Computed values

r2SCAN-L gives cubic Mn$_{4}$ZrHf (space group F$\bar{4}$3m) (remark: doubtful) a cell volume per atom of 14.3 Å³ per atom.
PET-OMat-S (machine-learned potential) predicts that monoclinic Ba$_{5}$AsP$_{7}$ (space group Cm) has a cell volume per atom of 30.9 Å³ per atom.
CHGNet 0.3.0+D3(BJ) (machine-learned potential) predicts that rhombohedral CdCa$_{2}$SeO$_{6}$ (space group R$\bar{3}$) has a cell volume per atom of 12.2 Å³ per atom.
vdW-DF3-opt2 predicts that monoclinic BiSbTe$_{2}$Br$_{2}$ (space group Pm) has a cell volume per atom of 33.7 Å³ per atom.
HSE06 hybrid DFT predicts that MgCd3STe3 (space group P3m1) has a cell volume per atom of 32.1 Å³ per atom.
PET-OMat-S+D3(BJ) (machine-learned potential) gives cubic PdZrBa$_{2}$O$_{6}$ (space group Fm$\bar{3}$m) a cell volume per atom of 13.9 Å³ per atom.
r2SCAN+D4 predicts that InAl2P2As (space group I-4m2) (-4.5% biaxial strain in the (110) plane) has a cell volume per atom of 21.6 Å³ per atom.
r2SCAN meta-GGA predicts that orthorhombic ZnInScSe$_{3}$ (space group Cmcm) (biaxially strained by -1% in the (010) plane) has a cell volume per atom of 24.6 Å³ per atom.
DFT-LDA gives monoclinic Zn$_{3}$MgSeTe$_{2}$S (space group Pm) a cell volume per atom of 24.3 Å³ per atom.
r2SCAN meta-GGA gives tetragonal Rb$_{2}$AsOF$_{5}$ (space group I4mm) (biaxially strained by +1% in the (110) plane) a cell volume per atom of 17.6 Å³ per atom.
DFT (PBEsol) predicts that monoclinic CdPd$_{5}$ (space group P2/m) (remark: doubtful: it relaxed to a cell whose proportions differ from the given one's by over 8%) has a cell volume per atom of 15.1 Å³ per atom.
rigid-ion Morse (force field) predicts that cubic SnTiBa$_{2}$O$_{6}$ (space group Fm$\bar{3}$m) has a cell volume per atom of 13.4 Å³ per atom.
In experiments on ZnO (P63mc), the volume is 11.80 Å³/atom (diffraction). PET-MAD-S 1.6 (machine-learned potential) gives ZnO (space group P3m1) a cell volume per atom of 11.8 Å³ per atom.
vdW-DF2 predicts that tetragonal RhIr$_{2}$Fe (space group I$\bar{4}$m2) (under 4 GPa pressure) has a cell volume per atom of 14.7 Å³ per atom.
r2SCAN+SOC predicts that cubic HgCd$_{3}$O$_{4}$ (space group Pm$\bar{3}$m) has a cell volume per atom of 13.4 Å³ per atom.
PBEsol+D3 gives HgCd4S2Se3 (space group R3m) a cell volume per atom of 26.6 Å³ per atom.
DFT (PBEsol) predicts that Ba3SrTa2S9 (space group P-3m1) has a cell volume per atom of 26.4 Å³ per atom.
PET-MAD-S 1.6 (machine-learned potential) gives orthorhombic Ga$_{3}$Al$_{3}$P$_{4}$Bi$_{2}$ (space group Pmm2) a cell volume per atom of 23.7 Å³ per atom.
Experiment gives P2O5 (Fdd2) a volume of 12.45 Å³/atom (diffraction). DFT (PBEsol) gives orthorhombic phosphorus pentoxide (space group Fdd2) a cell volume per atom of 13.0 Å³ per atom.
r2SCAN meta-GGA predicts that orthorhombic TlHIBr (space group Ima2) has a cell volume per atom of 31.4 Å³ per atom.
GAM predicts that tetragonal NiPt$_{2}$YB (space group P4/mmm) has a cell volume per atom of 15.0 Å³ per atom.
As measured, unstrained PdSe2 (Pbca) has a volume of 21.20 Å³/atom (diffraction). optPBE-vdW gives PdSe2 (space group Pbca) (-2% uniaxial strain along [100]) a cell volume per atom of 21.0 Å³ per atom.
r2SCAN-L predicts that trigonal MgRbSbBr$_{6}$ (space group P312) has a cell volume per atom of 36.3 Å³ per atom.
PET-OMat-S (machine-learned potential) predicts that GaAl3As3Sb (space group R3m) has a cell volume per atom of 25.2 Å³ per atom.
DFT (PBEsol) predicts that orthorhombic TiCu$_{2}$Fr$_{2}$Te$_{4}$ (space group C222) has a cell volume per atom of 31.9 Å³ per atom.
Stillinger-Weber (force field) gives Cd5S4Se (space group R3m) (at 6 GPa) a cell volume per atom of 23.2 Å³ per atom.
rVV10 predicts that trigonal Mo$_{3}$S$_{3}$Se$_{2}$Te (space group P3m1) has a cell volume per atom of 20.6 Å³ per atom.
HSEsol predicts that CrAu5 (space group Cmmm) (-0.75% biaxial strain in the (001) plane) has a cell volume per atom of 16.6 Å³ per atom.
r2SCAN meta-GGA predicts that Sc2InGaO6 (space group P-3m1) (at 6 GPa) has a cell volume per atom of 11.8 Å³ per atom.
DFT (PBEsol) predicts that tetragonal Sn$_{4}$NiIr (space group P4/mmm) has a cell volume per atom of 20.5 Å³ per atom.
AM05 gives monoclinic Tl$_{3}$KF$_{4}$ (space group Pm) a cell volume per atom of 22.0 Å³ per atom.
MACE-MPA-0 (machine-learned potential) gives GeSiO4 (space group Cmmm) (+1.6% biaxial strain in the (010) plane) a cell volume per atom of 9.1 Å³ per atom.